First-principles data

CaSn3SeS3 (P4/mmm) by PBEsol → volume 24 Å^3/atom
calcium indate (CaIn₂O₄) (I4₁/amd, #141), La at the Ca position, 1/4 substitution by LAK → calculated largest gap near EF 2.688 eV, calculated highest occupied to lowest unoccupied eigenvalue gap 0.000 eV; vs lab value: undoped CaIn2O4 (orthorhombic, Pnma): band gap = 3.88 eV (powder, diffuse reflectance)
L12 Pd₃Au (111) surface, thickness t = 9.1 Å by PET-OMat-S (machine-learned potential) → E_surf 1.2 J/m^2
titanium aluminum nitride (Ti₃AlN₄) (P3m1, #156), neutral N vacancy (site 3 of 4), calculated in a cell of 32 atoms by r2SCAN → D(E) averaged from about 0.4 eV below to about 0.4 eV above EF 0.511 states/eV per atom
TiSiC2 (P63mc), (10-10) surface, 5.6 Å film by PBE → VBM depth below vacuum 5.2 eV
rock-salt LaSe (Fm-3m), (110) surface, 17.0 Å film by MACE-MPA-0 (machine-learned potential) → E_surf 0.8 J/m^2
NaLiTaNbO₆ (R3, #146) by PBEsol → volume 11 Å^3/atom
indium aluminum nitride (In₅AlN₆) (P3m1, #156), neutral N vacancy (site 5 of 6), calculated in a cell of 36 atoms by PBEsol → average outward relaxation of the first-neighbor shell around the defect -0.086 Å, maximum atomic displacement in the host lattice 0.096 Å
alpha-molybdenum disilicide (110) surface, thickness t = 9.0 Å by LDA (remark: doubtful: it includes the strain energy of another functional's geometry) → E_surf 2.5 J/m^2
dicobalt carbide (Co₂C) (Pnnm, #58), (100) surface plane, thickness t = 10.8 Å by WC (remark: doubtful: it includes the strain energy of another functional's geometry) → E_surf 2.8 J/m^2
Hf₂S₃Se (P3m1, #156), neutral Se vacancy, calculated in a cell of 24 atoms by PBE → net μ_spin per cell 0.000 μB, largest local magnetic moment (spin contribution) 0.000 μB
manganese chromium oxide (Mn₂CrO₄) (C2/c, #15), Cl at the O position (next to 2 Cr and 2 Mn), 1/16 substitution by PBEsol → net μ_spin per cell 9 μB, largest local magnetic moment (spin contribution) 4.183 μB
SnSiO₄ (010) surface (Cmmm, #65), thickness t = 9.8 Å by PET-MAD-S 1.6 (machine-learned potential) → E_surf 1.5 J/m^2
CuPt-ordered InGaSb₂ (11-20) surface (R3m, #160), thickness t = 6.7 Å by HSE06+D3(BJ) → CBM depth below vacuum 4.4 eV
aluminum indium gallium nitride (AlIn₂Ga₃N₆) (C2/m, #12) by r2SCAN+D3(BJ) (remark: doubtful) → effective mass of electrons 0.27 m0
scandium niobium boride (ScNbB₂) (Pmn2₁, #31), (100) surface plane, thickness t = 9.5 Å by PBE → avg. NN distance rNN 2.072 Å, height difference between the highest and lowest nuclei in the film 8.299 Å, minimum atomic pair distance r_min 1.730 Å
Hf3TiS5Se3 (P3m1), Bi substituting for Ti, 1 in 4 by r2SCAN+rVV10 (remark: doubtful) → net μ_spin per cell 0.387 μB, largest local magnetic moment (spin contribution) 0.040 μB
MgHg4Te5 (I-4m2), (100) surface, 9.2 Å film by r2SCAN+rVV10 → VBM depth below vacuum 5.2 eV
Pb₂TeS (11-20) surface (R-3m, #166), thickness t = 6.5 Å by PBEsol → avg. NN distance rNN 2.942 Å, height difference between the highest and lowest nuclei in the film 4.626 Å, minimum atomic pair distance r_min 2.862 Å
titanium niobium silicide (TiNbSi₂) (Immm, #71), (100) surface plane, thickness t = 7.1 Å by PBE → work function φ 4.0 eV
SnBiSbTe4, neutral Bi-on-Sn antisite in a sheet, 28-atom cell by PBE → work function φ 4.2 eV
2H-MoSe2 (P63/mmc), Cr substituting for Mo, 1 in 8 by PBE (remark: doubtful) → calculated largest gap near EF 0.728 eV, calculated highest occupied to lowest unoccupied eigenvalue gap 0.728 eV; vs lab value: MoSe2 (P63/mmc): band gap = 1.1 eV (n-type)
PbHfSi₃O₉ (P-6c2, #188) by r2SCAN → lattice parameter a 6.632 Å, c-axis length 10.04 Å, ρ 5.335 g/cm^3, avg. NN distance rNN 1.726 Å, average distance between Pb and its 6 nearest neighbours 2.659 Å
PtCuAl4 (R-3m) by PET-MAD-S 1.6 (machine-learned potential) → G_VRH 48.06 GPa, Hill-averaged Young's modulus 125.5 GPa, elastic tensor component C11 168.5 GPa, elastic tensor component C12 76.67 GPa, elastic tensor component C13 71.21 GPa, elastic tensor component C33 192.6 GPa